First-principles data

Compound, Space group, experiment, Method, Result
In2BaTe4, Cccm, -, HSE06, computed direct band gap 1.84 eV; computed band gap in the presence of spin-orbit coupling 1.40 eV
FeSb2 (iron diantimonide), Pnnm, volume = 20.32 Å³/atom (diffraction), r2SCAN, mean atomic volume 21.1 A^3/atom